Benchmark for K2SiO3 (P21/c)

Volume. Calculations give 16.49 Å³/atom with r2SCAN0, 15.66 Å³/atom with DFT-LDA, 16.62 Å³/atom with DFT (PBEsol), 16.68 Å³/atom with PET-OMATPES (a learned potential that was trained on r2SCAN), at its own relaxed structure and not DFT's, 16.55 Å³/atom with LAK, 17.79 Å³/atom with MACE-MPA-0 (a learned potential that was trained on PBE), at its own relaxed structure and not DFT's, 16.92 Å³/atom with revPBE+D3, 17.8 Å³/atom with PET-OMat (a learned potential that was trained on PBE), at its own relaxed structure and not DFT's, 16.37 Å³/atom with HSEsol, 16.36 Å³/atom with r2SCAN+rVV10, 16.73 Å³/atom with PBE+D3, 16.69 Å³/atom with DFT (r2SCAN), 16.73 Å³/atom with vdW-DF-cx and 16.07 Å³/atom with HSE06+D3. Experiment gives 16.80 Å³/atom (diffraction).